{"compound": "H4O4Si2Zr", "space_group": "No. 115", "method": "HSE06 hybrid DFT", "calculated energy band gap [eV]": 6.3}
{"compound": "Rb2LiVO4", "space_group": "I-4", "method": "r2SCAN meta-GGA", "calculated energy band gap [eV]": 4.3, "expt.": "Rb2LiVO4 (Cmc21): optical gap 3.8 eV (at an unstated temperature, by diffuse reflectance, on a polycrystalline sample)"}
{"compound": "silver gold iodide AgAu5I6", "space_group": "No. 12", "method": "HSE06+D3", "calculated energy band gap [eV]": 2.1}
{"compound": "LiZnBO3", "space_group": "Cm", "method": "HSE06 hybrid DFT", "calculated energy band gap [eV]": 5.4}
{"compound": "cesium rubidium sulfide CsRb3S2", "space_group": "No. 115", "method": "r2SCAN meta-GGA", "calculated energy band gap [eV]": 2.2}
{"compound": "AlCNSi", "space_group": "No. 156", "method": "HSE06 hybrid DFT", "calculated energy band gap [eV]": 2.7}
{"compound": "Br2MoO2", "space_group": "No. 9", "method": "vdW-DF3-opt2", "calculated energy band gap [eV]": 1.0}
{"compound": "Li4O5Te", "space_group": "No. 2", "method": "HSE06 hybrid DFT", "calculated energy band gap [eV]": 4.9}